First-principles data

When TaAgCu intermetallic (P4/nmm, tetragonal) (-1% strain applied along the [100] axis) is calculated with r2SCAN, the unit cell dimension c is 12.24 Å, the theoretical density is 12.43 g/cm3, the mean nearest-neighbour distance is 2.742 Å, the shortest bond length from Ta to its first coordination sphere is 2.757 Å, the d_max from Ta to its first coordination shell is 3.017 Å and the ⟨ε⊥⟩ is 0.336 %.
We ran r2SCAN on rutile tungsten dioxide ((100) biaxial strain, ε = -1%) and found that its unit cell dimension c is 2.659 Å, its theoretical density is 10.86 g/cm3, its mean nearest-neighbour distance is 1.967 Å, its shortest bond length from W to its first coordination sphere is 1.967 Å, its d_max from W to its first coordination shell is 2.047 Å and its lattice strain Δd/d0 of the (100) planes is 1.105 %. Measurements on unstrained WO2 (P21/c) find a density of 11.05 g/cm³.
We ran r2SCAN on indium bismuthide (InBi) (P-6m2, hexagonal) (-1% strain applied along the [0001] axis) (remark: doubtful: the k-mesh, or the interpolation on it, may be too coarse) and found that its unit cell dimension c is 5.883 Å.
We ran r2SCAN on TaPd intermetallic (P4/nmm, tetragonal) (+1% strain applied along the [100] axis) and found that its unit cell dimension c is 6.061 Å, its theoretical density is 14.49 g/cm3, its mean nearest-neighbour distance is 2.701 Å, its shortest bond length from Ta to its first coordination sphere is 2.701 Å, its d_max from Ta to its first coordination shell is 3.324 Å and its ⟨ε⊥⟩ is -0.422 %.
We ran HSE06 on the scandium indium sulfide ScInS2 (P63/mmc, hexagonal) ((10-10) biaxial strain, ε = -0.5%) and found that its unit cell dimension c is 14.87 Å, its theoretical density is 4.143 g/cm3, its mean nearest-neighbour distance is 2.723 Å, its shortest bond length from In to its first coordination sphere is 3.140 Å, its d_max from In to its first coordination shell is 3.150 Å and its lattice strain Δd/d0 of the (10-10) planes is 0.292 %.
When C6GeSi7 (R3m, rhombohedral) (under an applied pressure of 1 GPa) is calculated with r2SCAN+rVV10 (remark: doubtful: the cell's symmetry or starting geometry may have kept it from a lower structure), the unit cell dimension c is 60.52 Å, the theoretical density is 3.491 g/cm3 and the relative volume variation is -3.977 %.
When Cd8SeTe7 (Pmm2, orthorhombic) is calculated with r2SCAN (remark: doubtful: two programs disagree under PBEsol), the unit cell dimension c is 12.98 Å.
We ran r2SCAN on TaAs (I41md) (-2% uniaxial strain along [100]) and found that its unit cell dimension c is 11.80 Å, its theoretical density is 12.32 g/cm3, its mean nearest-neighbour distance is 2.605 Å, its shortest bond length from As to its first coordination sphere is 2.601 Å, its d_max from As to its first coordination shell is 2.614 Å and its ⟨ε⊥⟩ is 0.684 %. When unstrained TaAs (body-centred tetragonal NbAs type, I41md) is measured, a = 3.435, c = 11.641 Å (literature crystal structure determination).